Within DFT-r2SCAN, NaSn5 (space group P-421m, No. 113) is found to have an E_form of -0.1 eV/atom. Within DFT-r2SCAN, Na2Ga7Ge (space group P-4m2, No. 115) is found to have an E_form of -0.2 eV/atom. Within DFT-HSE06, Al4C2SeS (space group I-4, No. 82) is found to have a calculated band gap E_g of 2.3 eV. Within DFT-r2SCAN, Pd2Te (space group Pnma, No. 62) is found to have an E_form of -0.3 eV/atom. Li5Ni3N3 (space group P-62m, No. 189) was studied in DFT-r2SCAN, where its width of the transparency window above the lowest plasmon equals 0.36 eV, its width of the hyperbolic energy window equals 0.84 eV, its CIELAB chroma equals 1, its L* equals 73, its a* equals 1 and its b* (yellowness/blueness) equals 1. Cu2CdGeTeSe3 (space group Cm) was studied in r2SCAN+rVV10, where its max. principal κ_L (300 K, BTE, r2SCAN) equals 4.03 W/(m K). Rh2Sn3S3 (space group R-3, No. 148) was studied in r2SCAN+rVV10, where its incompressibility equals 108 GPa. Y4ScMg3 (space group P4/mmm, No. 123) was studied in r2SCAN, with independent particles, where its film extinction coefficient at 193 nm equals 2.01, its film refractive index at 193 nm equals 1.14 and its film thickness required to reach an optical density of 3 at 193 nm equals 56 nm. Within r2SCAN+rVV10, AcGaN (space group P4/nmm) is found to have an E_form of -1.0 eV/atom. Sc2VRe3 (space group R-3m, No. 166) was studied in DFT-r2SCAN, where its V/N equals 17 Å³/atom. BiScO4 (space group I41md, No. 109) was studied in r2SCANh, where its static k value equals 16. Within r2SCAN, from the optical spectrum, Nb3Si2 (space group P4/mbm) is found to have a Drude plasma frequency of 4.07 eV. Measurements on Sr2N (R-3m) find a density of 3.547 g/cm³ (X-ray). Sr2N (space group R-3m, No. 166) was studied in rev-vdW-DF2, where its theoretical density equals 3.63 g/cm^3, its formation energy ΔE_cp relative to the most competing phases equals -88 meV atom⁻¹ and its density of states at the Fermi level equals 0.34 per eV per atom. Measurements on MgZn3Te4 (alloy, F-43m) find a band gap of 2.4 eV (UV-vis-NIR transmittance). Within DFT-r2SCAN, MgZn3Te4 (space group I-42m, No. 121) is found to have a calculated min. direct gap of 1.98 eV. Al8SiO14 (space group Pmc21) was studied in r2SCAN with independent particles and HSE06's gap, where its constringence equals 72.8, its ion-clamped dielectric constant within the independent-particle approximation (IPA) equals 2.55, its maximum theoretical power conversion efficiency (PCE) of a solar absorber layer 500 nm thick equals 0.0 % and its abs. coeff. (589 nm) equals 0.00 per μm. Mn6Si2B (space group P-62m, No. 189) was studied in DFT-r2SCAN, where its theoretical density equals 6.12 g/cm^3, its formation energy ΔE_cp relative to the most competing phases equals 38 meV atom⁻¹, its cohesive energy equals 4.19 eV/atom and its density of states at the Fermi level equals 0.44 per eV per atom.